Calculated properties

orthorhombic KGe3P3 [Pbam]
functional: r2SCAN+rVV10
mean atomic volume: 24.6 A^3/atom

rhombohedral AgTeO3 [R-3]
functional: r²SCAN
mean atomic volume: 12.8 A^3/atom

monoclinic HfTa3N6 [P21/m]
functional: r²SCAN
mean atomic volume: 10.9 A^3/atom

AlAsO4 [P3121]
functional: r²SCAN
mean atomic volume: 13.8 A^3/atom
experiment: volume = 13.68 Å³/atom (diffraction)

monoclinic RbKNaTlF6 [P21]
functional: HSEsol
mean atomic volume: 17.5 A^3/atom

Hf [I-43d]
functional: GGA-PBEsol
mean atomic volume: 21.5 A^3/atom
experiment: Hf (P63/mmc): volume = 22.38 Å³/atom (diffraction)

MnP2O7 [P21]
functional: r2SCAN+U
mean atomic volume: 11.9 A^3/atom

Mo6TlB6 [P-4m2]
functional: r²SCAN
mean atomic volume: 11.6 A^3/atom

Na2LaO(PO4) [Pna21]
functional: GGA-PBEsol
mean atomic volume: 13.7 A^3/atom

Ca3Dy2Ge3O12 [Ia-3d]
functional: r²SCAN
mean atomic volume: 13.2 A^3/atom

tetragonal CuAl2Se4 [I-42m]
functional: r²SCAN
mean atomic volume: 23.4 A^3/atom

YCu2ScTe2Se2 [P21/m]
functional: HSE
mean atomic volume: 24.6 A^3/atom

rhombohedral YTi6S13Cl [R3]
functional: HSE06+D3
mean atomic volume: 20.9 A^3/atom

MgCdBe2Te4 [I-4]
functional: r²SCAN
mean atomic volume: 28.0 A^3/atom

orthorhombic Al4Mo5ReN12 [Amm2]
functional: GGA-PBEsol
mean atomic volume: 9.6 A^3/atom

orthorhombic LiCu2Cd2In3Se8 [Pmm2]
functional: r2SCAN+rVV10
mean atomic volume: 25.6 A^3/atom

CaSi2S5 [I-42d]
functional: r²SCAN
mean atomic volume: 22.8 A^3/atom

hexagonal Tl2Si4O9 [P63/m]
functional: r2SCAN+rVV10
mean atomic volume: 12.3 A^3/atom

trigonal Sc3HfC2 [P-3m1]
functional: LDA
mean atomic volume: 16.1 A^3/atom

BiSc2SbO8 [P2]
functional: r2SCAN+rVV10
mean atomic volume: 12.0 A^3/atom

cubic AgIn26As26I [F-43m]
functional: HSEsol
mean atomic volume: 27.9 A^3/atom

monoclinic Ag2MgHfO4 [P2/m]
functional: r²SCAN
mean atomic volume: 13.6 A^3/atom

garnet-type calcium scandium germanate
functional: r²SCAN
mean atomic volume: 12.2 A^3/atom
experiment: volume = 12.24 Å³/atom (diffraction)

hexagonal Ta2NbSnC2 [P63/mmc]
functional: r²SCAN
mean atomic volume: 14.1 A^3/atom